formula; symmetry; case; experimental value; functional; remark; volume [Å³/atom]
NaCl-type terbium monoarsenide; -; under biaxial strain of -2.25% in the (001) plane; unstrained TbAs (Fm-3m): volume 24.69 Å³/atom (diffraction); SevenNet-0 (machine-learned potential); -; 24.3
SnSi4C2Ge3; Cm, monoclinic; uniaxial strain ∥ [001]: -1%; -; PET-OMat-S (machine-learned potential); -; 17.2
AgFeGa4Se8; C2, monoclinic; -; -; PET-OMat-S (machine-learned potential); -; 25.3
MgZnSe2; Cm, monoclinic; uniaxial strain ∥ [001]: +1.2%; -; DFT-PBEsol; -; 24.3
NaW7; P-4m2, tetragonal; under biaxial strain of +3% in the (110) plane; -; DFT-PBE; -; 17.0
Pt2Ge; P6_3/mmc, hexagonal; under 6 GPa; -; DFT-PBEsol; -; 14.8
Sc2InAl2N5; Immm, orthorhombic; uniaxial strain ∥ [100]: -3%; -; DFT-PBEsol; -; 10.3
Ba2OsInO6; Fm-3m, cubic; -; -; DFT-r2SCAN; not the ground state; 14.0
WGeSi; Amm2; +2% uniaxial strain along [010]; -; AM05; -; 14.2
Hf2ZrCN2; I4/mmm; -0.8% biaxial strain in the (001) plane; -; PET-MAD-S 1.6 (machine-learned potential); -; 12.0
Li2ZnMnO4; P-6m2, hexagonal; -; -; DFT-PBE; -; 10.4
In2AlPAs2; I-4m2, tetragonal; -; -; DFT-PBE; -; 26.4
Y2Bi2PCl; P3m1, trigonal; -; -; r²SCAN+rVV10; -; 29.0
AgFeOS; R3m, rhombohedral; -; -; MACE-MPA-0 (machine-learned potential); doubtful: it relaxed to a cell whose proportions differ from the given one's by over 8%; 14.5
Ga5AlN6; R3; -; -; r²SCAN+rVV10; -; 11.2
scandium orthoaluminate (ScAlO3); R32, rhombohedral; uniaxial strain ∥ [0001]: +1.5%; unstrained ScAlO3 (Pnma): volume 9.30 Å³/atom (diffraction); DFT-PBEsol; -; 10.1